DFT results

formula & space group & system & experimental value & functional & remark & result \\
\hline
MnNiO₂ & #123 & - & - & DFT (PBE) & not the ground state; doubtful & density of states N(E) averaged over approximately E_F ± 0.2 eV 0.572 states/eV per atom; Fermi velocity averaged over the Fermi surface 2.904 10⁵ m/s; DOS spin polarization near E_F -38.93 % \\
TaAl & #166 & - & - & DFT (PBE) & - & density of states N(E) averaged over approximately E_F ± 0.2 eV 0.634 states/eV per atom; Fermi velocity averaged over the Fermi surface 4.724 10⁵ m/s \\
CsCl-type MnRh(110) surface & - & film 12.5 angstroms in thickness & - & DFT-LDA & - & density of states N(E) averaged over approximately E_F ± 0.2 eV 1.092 states/eV per atom; DOS spin polarization near E_F 35.01 %; maximum local spin moment 3.463 μB \\
MnP-type PdSi & Pnma & (010) surface, 3.5 Å film & - & r2SCAN meta-GGA & - & density of states N(E) averaged over approximately E_F ± 0.2 eV 0.469 states/eV per atom \\
ZrTaIr2Si2 & Pmn21 & (100) surface, 7.8 Å film & - & r2SCAN meta-GGA & - & density of states N(E) averaged over approximately E_F ± 0.2 eV 0.620 states/eV per atom \\
TaMo₄(0001) surface & #166 & film 4.6 angstroms in thickness & - & SCAN & - & density of states N(E) averaged over approximately E_F ± 0.2 eV 1.186 states/eV per atom \\
RuPdGe₂(100) surface & #4 & film 14.5 angstroms in thickness & - & DFT (PBE) & - & density of states N(E) averaged over approximately E_F ± 0.2 eV 0.303 states/eV per atom \\
TaNbS₄ & #8 & - & - & PBE+D3(BJ) & - & density of states N(E) averaged over approximately E_F ± 0.2 eV 0.753 states/eV per atom \\
ScCuSi & #189 & - & - & r2SCAN meta-GGA & - & density of states N(E) averaged over approximately E_F ± 0.2 eV 0.173 states/eV per atom \\
iridium monosilicide & - & (100) film, thickness of about 8 Å, with substitution of the outermost Si by Al & - & r2SCAN meta-GGA & - & density of states N(E) averaged over approximately E_F ± 0.2 eV 0.574 states/eV per atom \\
RuRhGa₂ & #225 & - & - & WC & - & density of states N(E) averaged over approximately E_F ± 0.2 eV 0.283 states/eV per atom; Fermi velocity averaged over the Fermi surface 7.742 10⁵ m/s \\
TiSnS₄ & #10 & - & - & rVV10 & - & density of states N(E) averaged over approximately E_F ± 0.2 eV 0.164 states/eV per atom \\
MgPb(100) surface & #12 & film 21.9 angstroms in thickness & - & DFT (PBEsol) & doubtful & density of states N(E) averaged over approximately E_F ± 0.2 eV 0.375 states/eV per atom \\
FeB-type titanium monoboride & - & - & - & DFT (PBE) & - & density of states N(E) averaged over approximately E_F ± 0.2 eV 0.499 states/eV per atom \\
nickel disilicide(111) surface & #225 & film 6.2 angstroms in thickness & - & DFT (PBE) & - & density of states N(E) averaged over approximately E_F ± 0.2 eV 0.438 states/eV per atom \\
RuNiSi₄(101) surface & #123 & film 12.8 angstroms in thickness & - & DFT (PBE) & - & density of states N(E) averaged over approximately E_F ± 0.2 eV 0.320 states/eV per atom \\
TiMo & - & (001) film, about 10 Å thick ({211} on the underlying cubic axes) & - & DFT (PBEsol) & - & density of states N(E) averaged over approximately E_F ± 0.2 eV 1.338 states/eV per atom \\
NiCu₂(010) surface & #71 & film 7.2 angstroms in thickness & - & DFT (PBEsol) & doubtful & density of states N(E) averaged over approximately E_F ± 0.2 eV 0.801 states/eV per atom \\
B2 iron monoaluminide & - & - & ordered moment 0 μB (for Fe) & BLYP & - & density of states N(E) averaged over approximately E_F ± 0.2 eV 1.121 states/eV per atom; Fermi velocity averaged over the Fermi surface 3.098 10⁵ m/s; DOS spin polarization near E_F -72.79 %; maximum local spin moment 0.719 μB \\
TaNbP2 & Imm2 & (100) surface, 10.0 Å film & - & DFT (PBEsol) & - & density of states N(E) averaged over approximately E_F ± 0.2 eV 0.508 states/eV per atom \\
C49 titanium disilicide(001) surface & #63 & film 5.3 angstroms in thickness & - & DFT (PBE) & - & density of states N(E) averaged over approximately E_F ± 0.2 eV 0.451 states/eV per atom \\
SnCu & - & (10-10) film, thickness of about 7 Å, with substitution of the outermost Sn by Bi & - & DFT (PBE) & doubtful & density of states N(E) averaged over approximately E_F ± 0.2 eV 0.296 states/eV per atom \\
tantalum carbide(11-20) surface & #194 & film 3.7 angstroms in thickness & - & DFT (PBEsol) & - & density of states N(E) averaged over approximately E_F ± 0.2 eV 0.602 states/eV per atom \\
titanium monosilicide & - & (010) film, ~13 Å thick & - & LDA (VWN) & - & density of states N(E) averaged over approximately E_F ± 0.2 eV 0.689 states/eV per atom \\
NiAuSn2 & P-3m1 & (11-20) surface, 8.4 Å film & - & DFT-LDA & - & density of states N(E) averaged over approximately E_F ± 0.2 eV 0.729 states/eV per atom \\
FePtNi(11-20) surface & #156 & film 6.7 angstroms in thickness & - & DFT (PBE) & - & density of states N(E) averaged over approximately E_F ± 0.2 eV 0.981 states/eV per atom; DOS spin polarization near E_F -51.05 %; maximum local spin moment 3.060 μB \\
TaNbAl₆(010) surface & #12 & film 5.8 angstroms in thickness & - & DFT (PBE) & - & density of states N(E) averaged over approximately E_F ± 0.2 eV 0.662 states/eV per atom \\
AgNiSn₂(10-10) surface & #164 & film 14.3 angstroms in thickness & - & WC & doubtful: the k-mesh, or the interpolation on it, may be too coarse & density of states N(E) averaged over approximately E_F ± 0.2 eV 0.561 states/eV per atom \\
Pt₂GeSi(010) surface & #11 & film 7.4 angstroms in thickness & - & DFT (PBE) & - & density of states N(E) averaged over approximately E_F ± 0.2 eV 0.395 states/eV per atom \\
IrCuAl₂(110) surface & #67 & film 4.3 angstroms in thickness & - & rev-vdW-DF2 & - & density of states N(E) averaged over approximately E_F ± 0.2 eV 0.585 states/eV per atom \\
TiIrO4 & P21/c & (010) surface, 4.8 Å film & - & DFT (PBE) & - & density of states N(E) averaged over approximately E_F ± 0.2 eV 0.688 states/eV per atom \\
Ag & Fm-3m & (001) surface, 4.1 Å film & - & SCC-DFTB (tight binding) & - & density of states N(E) averaged over approximately E_F ± 0.2 eV 0.376 states/eV per atom \\